PBEsol run on Sb2O3 (P21/c) finished: static dielectric constant = 22.4 [measured: Sb2O3 (phase not stated): static permittivity = 12.8 (at about 2 MHz)]
PBEsol run on KZrF5 (Immm), -1.5% biaxial strain in the (001) plane, other dimensions held finished: static dielectric constant = 8.1
r²SCAN run on BaAl2O4 (Ama2), -1% biaxial strain in the (001) plane finished: static dielectric constant = 9.3
PBEsol run on BeCdSi2As4 (I-4) (remark: doubtful) finished: static dielectric constant = 14.1
SOGGA run on β-BeO finished: static dielectric constant = 6.9 [measured: BeO (P63mc): static permittivity = 7.16 (a mean over directions, by the two-terminal method)]
PBEsol run on La4S2TeSeH4 (C2/m), -0.75% equibiaxial strain in (010) finished: static dielectric constant = 15.0
r²SCAN run on Sn3AsO4F3 (R3), fixed Sn3PO4F3 cell finished: static dielectric constant = 17.5
r2SCAN+D4 run on NaH3N3C3O3Cl (R3m), -0.75% biaxial strain in the (0001) plane finished: static dielectric constant = 4.0
r2SCAN+D3(BJ)-ATM run on rubidium zinc indium bromide RbZnInBr6 (P312) finished: static dielectric constant = 7.5
r²SCAN run on sodium iridium sulfide NaIrS2 (R-3m) finished: static dielectric constant = 11.5
PBEsol run on Be2Zn2Se3S (Cm) finished: static dielectric constant = 9.0
PBEsol run on BaCaPBr (R-3m) finished: static dielectric constant = 11.6
PBEsol run on cesium strontium osmium oxide Cs2SrOsO6 (Fm-3m), fixed Rb2SrOsO6 cell (remark: doubtful) finished: static dielectric constant = 13.7
r²SCAN run on cadmium zinc tin selenide CdZnSnSe4 (I-4), -1% equibiaxial strain in (001) finished: static dielectric constant = 10.4
PBEsol run on ordered AlAs0.25Sb0.75 (P-4m2) (remark: doubtful) finished: static dielectric constant = 13.4
PBEsol run on YZn2SbO6 (R3) finished: static dielectric constant = 21.6
r2SCAN+D3(BJ) run on RbHS (R3m), P = 3 GPa finished: static dielectric constant = 5.5
r²SCAN run on Na2LiInBr2Cl4 (P1) finished: static dielectric constant = 6.5
r²SCAN run on Cs2AgRhCl6 (P-3m1), -1% biaxial strain in the (10-10) plane finished: static dielectric constant = 6.5
PBEsol run on MgGaAlSeSTe2 (P1) finished: static dielectric constant = 10.1
r²SCAN run on ScBiSbInO6 (R3), at 2 GPa finished: static dielectric constant = 15.9
PBEsol run on SrCa2Cd3Se6 (C2) finished: static dielectric constant = 32.9
r2SCAN+D3(BJ)-ATM run on K2HfCl4Br2 (I4/m), fixed Rb2HfCl4Br2 cell finished: static dielectric constant = 7.0
PBEsol run on lanthanum lead titanium oxide La2PbTiO6 (R-3) finished: static dielectric constant = 76.8
PBEsol run on magnesium silver chloride MgAgCl3 (R-3) finished: static dielectric constant = 9.1
r²SCAN run on thiogallate-type CdAl2Se4 finished: static dielectric constant = 8.4
r²SCAN run on strontium magnesium fluoride SrMg2F6 (P-31m) finished: static dielectric constant = 6.0
r²SCAN run on ordered ZnS0.25Se0.75 (I-42m), +1% strain applied along the [001] axis finished: static dielectric constant = 9.3
r²SCAN run on MgO (P3m1) finished: static dielectric constant = 5.6 [measured: MgO (phase not stated): static permittivity = 9.9 (77 K, microwave)]
r²SCAN run on Sr3Ga3Ge2SbO14 (P321), +3% equibiaxial strain in (0001) finished: static dielectric constant = 14.1
r2SCAN+D4 run on ordered ZnSiP0.5As1.5 (C2), +3% equibiaxial strain in (001) finished: static dielectric constant = 12.8
PBEsol run on lanthanum niobium oxide LaNbO4 (Cmc2_1) finished: static dielectric constant = 114.3 [measured: LaNbO4 (C2/c): static permittivity = 20 (ceramic, at microwave frequency)]